With PET-OMat-S (machine-learned potential), we obtain for tetragonal BeCdSe2 (I-42d) a single-crystal elastic constant C44 of 38.28 GPa, a Poisson's ratio (Hill) of 0.281, an isotropic aggregate V_P of 4.357 km s⁻¹, a transverse elastic wave velocity in the polycrystal of 2.407 km s⁻¹ and an elastic-constant Debye temperature T_D of 282.1 K.
Calculations on hexagonal AuZn5 (P-62m) with PET-OMat-S (machine-learned potential) yield a Voigt–Reuss–Hill shear modulus of 22.85 GPa, a Hill-averaged Young's modulus of 62.24 GPa, a single-crystal elastic constant C11 of 147.6 GPa, a single-crystal elastic constant C12 of 70.36 GPa, a single-crystal elastic constant C13 of 76.99 GPa and a single-crystal elastic constant C33 of 66.11 GPa.
Calculations on a (10-11)-oriented rhombohedral V7W6 surface (R-3m) (t_film = 8.4 Å) with SG4 (remark: doubtful: it includes the strain energy of another functional's geometry) yield a surface energy per unit area of 3.36 J m⁻².
With HSE06, we obtain for a (10-10)-oriented hexagonal ThPtIn surface (P-62m) (t_film = 19.5 Å) a work function φ of 3.23 eV.
Calculations on the (110) surface of Ti4Mo3 (C2/m) (8.0 Å film) with LDA (remark: doubtful: it includes the strain energy of another functional's geometry) yield a surface energy per unit area of 2.49 J m⁻².
Calculations on Br incorporated on the Se sublattice (Br_Se) (next to 2 Cu and 3 Sc) in monoclinic ScCuSe2 (P2/m) (25% Br-doped) with HSE06 yield a theoretical maximum gap around the Fermi energy of 0.475 eV and a theoretical energy separation between the highest filled and lowest empty states of 0.000 eV.
Calculations on hexagonal Ti4C2GeSn (P-6m2) with r2SCAN+SOC yield an electronic density of states near the Fermi level (within about 0.4 eV) of 0.423 states/eV per atom.
With GGA-PBEsol, we obtain for Ni substituting for Ge in MnGaGe (P4/nmm) (1 in 8) a substitution energy E_sub of -0.09 eV.
Calculations on rhombohedral LaFeO3 with SCAN (remark: doubtful: it includes the strain energy of another functional's geometry) yield an E_f of -2.81 eV per atom. When LaFeO3 (Pnma) is measured, the formation enthalpy is -1351 kJ/mol (compiled experimental thermochemistry).
With HSE06, we obtain for tetragonal Ta5WAu2 (P-4m2) (remark: doubtful: it includes the strain energy of another functional's geometry) a W3Au–Ta3Au mixing energy (Pm-3n endmembers as reference) of 4.119 meV atom⁻¹.
Calculations on Cd incorporated on the In sublattice (Cd_In) in Heusler HfAu2In (substitution level 1/8) with HSE06 (remark: doubtful) yield a substitution energy E_sub of -0.22 eV.
Calculations on a (010)-oriented monoclinic SrCaAg surface (C2/m) (t_film = 8.7 Å) with r²SCAN yield a work function φ of 2.76 eV.
With HSE06, we obtain for Ge incorporated on the Ga sublattice (Ge_Ga) (4-fold site) in orthorhombic Ca2AgGa3Al4 (C222) (substitution level 1/9) a substitution energy E_sub of 0.21 eV.
With HSE06, we obtain for Nb incorporated on the W sublattice (Nb_W) (site 2 of 2) in orthorhombic WIrRh2 (Amm2) (substitution level 1/8) a substitution energy E_sub of -1.49 eV.
Calculations on a neutral S vacancy (site 1 of 2) in TeS (P212121) (32-atom cell, S-rich) with PET-OMat-S+D3(BJ) (machine-learned potential) yield a formation enthalpy of 0.40 eV.
With HSE06, we obtain for a (100)-oriented orthorhombic Sc3SeS2 surface (Immm) (t_film = 7.4 Å) an electronic density of states near the Fermi level (within about 0.2 eV) of 0.402 states/eV per atom.